{"compound": "ZnS2", "space_group": "Pa-3", "method": "RPBE", "cell length a [Å]": 6.080, "experiment": "a = 5.954 Å"}
{"compound": "orthorhombic FeGdO3", "method": "AM05", "cell length a [Å]": 5.556, "cell length b [Å]": 7.472, "c lattice constant [Å]": 5.208, "experiment": "a = 5.596, b = 7.656, c = 5.335 Å (powder XRD, on the paper's own axes)"}
{"compound": "monoclinic GaTlSe2", "method": "MS2", "cell length a [Å]": 10.820, "cell length b [Å]": 10.809, "c lattice constant [Å]": 15.624, "interaxial angle β [degrees]": 100.09, "experiment": "a = 10.772, b = 10.771, c = 15.636 Å (monoclinic layered, literature crystal structure, on the paper's own axes)"}
{"compound": "delta-AuSn", "space_group": "P63/mmc", "method": "r2SCAN0", "cell length a [Å]": 4.338, "c lattice constant [Å]": 5.573, "experiment": "a = 4.323, c = 5.517 Å (δ)"}
{"compound": "BaB6", "space_group": "Pm-3m", "method": "DFT (PBEsol)", "cell length a [Å]": 4.241, "experiment": "a = 4.262 Å (cubic)"}
{"compound": "Hf3Ge2", "space_group": "P4/mbm", "method": "revPBE+D3", "cell length a [Å]": 7.077, "c lattice constant [Å]": 3.650, "experiment": "a = 7.06, c = 3.72 Å (U3Si2 type)"}
{"compound": "α-MoSi2", "method": "BLYP", "cell length a [Å]": 3.277, "c lattice constant [Å]": 7.961, "experiment": "a = 3.2, c = 7.88 Å (tetragonal)"}
{"compound": "xenotime HoPO4", "method": "optB88-vdW", "cell length a [Å]": 6.888, "c lattice constant [Å]": 6.044, "experiment": "a = 6.882, c = 6.025 Å (tetragonal)"}
{"compound": "AlB2-type ThSi2", "method": "vdW-DF-cx", "cell length a [Å]": 4.109, "c lattice constant [Å]": 4.129, "experiment": "a = 4.136, c = 4.126 Å (AlB2 type, low-temperature form)"}
{"compound": "rocksalt LiH", "method": "DFT (r2SCAN)", "cell length a [Å]": 4.006, "experiment": "a = 4.083 Å (fcc)"}
{"compound": "Lu5Si3", "space_group": "P6_3/mcm", "method": "RPBE", "cell length a [Å]": 8.282, "c lattice constant [Å]": 6.221, "experiment": "a = 8.21, c = 6.14 Å (Mn5Si3 type)"}
{"compound": "Ni3V2O8", "space_group": "Cmce", "method": "AM05", "cell length a [Å]": 5.816, "cell length b [Å]": 11.334, "c lattice constant [Å]": 8.142, "experiment": "a = 5.932, b = 11.385, c = 8.239 Å (powder, 299 K, X-ray diffraction, on the paper's own axes)"}